First-principles data

We ran PBEsol on MoWNb (P3m1, trigonal) (-3% biaxial strain in the (0001) plane, other dimensions held) and found that its mean Fermi velocity ⟨v_F⟩ is 8.196 10⁵ m/s, its strain energy per atom is 59.52 meV per atom and its mean in-plane stress σ_∥ (positive = tensile) is -20.70 GPa.
We ran PBEsol on NbCrS₂O₁₀ (P4, tetragonal) (+1% uniaxial strain along [100]) (remark: doubtful) and found that its average DOS within approximately ±0.4 eV of the Fermi level is 0.268 states/eV per atom and its spin polarisation of the electronic states near the Fermi level is 48.82 %.
We ran LDA on ZrTe₂ (P3̄m1, trigonal) (remark: without LO-TO splitting) and found that its top zone-centre optical mode is 223 1/cm.
When cubic CdTe (+0.8% uniaxial strain along [001]) is calculated with r²SCAN, the strain energy per atom is 0.172 meV per atom and the uniaxial normal stress (compression negative) is 0.193 GPa.
We ran LDA on MoZrN₂ (P3̄m1, trigonal) (-1.5% biaxial strain in the (11-20) plane) and found that its average DOS within approximately ±0.2 eV of the Fermi level is 0.331 states/eV per atom.
We ran PBEsol on BaCaCd2O4 (P4/mmm) and found that its volume per atom is 15.9 Å^3/atom.
We ran AM05 on CrLa₂O₄ (I4/mmm, tetragonal) (remark: doubtful: it includes the strain energy of another functional's geometry) and found that its formation energy from the elements is -2.81 eV atom⁻¹.
We ran PBE on V₂Ta₂C₃Si (R3m, rhombohedral) and found that its average DOS within approximately ±0.2 eV of the Fermi level is 0.604 states/eV per atom.
We ran PBEsol on cubic TiPbO₃ (Pm3̄m, cubic) and found that its calculated minimum vertical band gap is 1.559 eV.
We ran PBE on TiO₂ (Fd3̄m, cubic) (remark: doubtful) and found that its hole effective mass (harmonic mean over directions) is 1.232 m0. Measurements on TiO2 (anatase, I41/amd) find a hole mass of 0.8 m_e.
We ran PBE+U on FeMn₄Na₅O₁₀ (R3̄m, rhombohedral) and found that its maximum local spin moment is 4.300 Bohr magnetons.
When Hf₃SiO₈ (P4̄m2, tetragonal) is calculated with MACE-MPA-0 (machine-learned potential), the volume per atom is 10.9 Å^3/atom.
We ran PET-OMat-S (machine-learned potential) on Mg3CdGe2Si2N8 (P1) and found that its formation energy from the elements is -0.76 eV atom⁻¹.
We ran PBE on ordered Sn₀.₀₆₂₅Si₀.₄₃₇₅Ge₀.₅ (Cm, monoclinic) (-1.2% biaxial strain in the (100) plane) and found that its hole effective mass (harmonic mean over directions) is 0.130 m0, its strain energy per atom is 3.654 meV per atom and its mean in-plane stress σ_∥ (positive = tensile) is -2.168 GPa.
When ordered W₀.₅Mo₀.₅N (Cm, monoclinic) is calculated with PET-MAD-S 1.6 (machine-learned potential), the volume per atom is 10.1 Å^3/atom.
We ran PBE on NiLiO₂ (C2/m, monoclinic) (+3% biaxial strain in the (100) plane) and found that its average DOS within approximately ±0.2 eV of the Fermi level is 0.528 states/eV per atom, its mean Fermi velocity ⟨v_F⟩ is 1.633 10⁵ m/s, its spin polarisation of the electronic states near the Fermi level is 99.98 % and its maximum local spin moment is 0.758 Bohr magnetons.
When InLiS₂ (P3m1, trigonal) is calculated with PBE, the volume per atom is 23.5 Å^3/atom. In experiments on InLiS2 (Pna21), the volume is 22.43 Å³/atom (diffraction).
We ran revPBE on BiYNa (I4/mmm, tetragonal) (-4.5% biaxial strain in the (001) plane) and found that its calculated E_g is 0.00 eV.
When HgCuAg (Imma, orthorhombic) is calculated with PBE, the average DOS within approximately ±0.2 eV of the Fermi level is 0.303 states/eV per atom.
We ran PET-OMat-S (machine-learned potential) on GeWO₅ (Amm2, orthorhombic) and found that its volume per atom is 13.0 Å^3/atom.
When AlInO₃ (R32, rhombohedral) (-0.75% biaxial strain in the (11-20) plane) is calculated with MACE-MPA-0 (machine-learned potential), the volume per atom is 10.7 Å^3/atom.
When SiGe₂P₄ (P2₁/m, monoclinic) is calculated with PET-OMAD-S (machine-learned potential), the softest optical mode frequency at q = 0 (negative if unstable) is -109.9 1/cm.
We ran PBEsol on WMoSe6 (P21) and found that its density is 6.326 g/cm³, its average nearest-neighbor distance is 2.388 Å, its a-axis lattice constant is 4.854 Å, its lattice constant b is 9.027 Å, its unit-cell parameter c is 9.038 Å and its interaxial angle β in the conventional cell is 92.44 deg.
When PbSrF₄ (R3̄m, rhombohedral) (+2% biaxial strain in the (0001) plane, other dimensions held) is calculated with PBE, the average nearest-neighbor distance is 2.575 Å, the minimum first-shell distance around Sr is 2.546 Å and the longest Sr–neighbour distance in the first coordination sphere is 2.603 Å.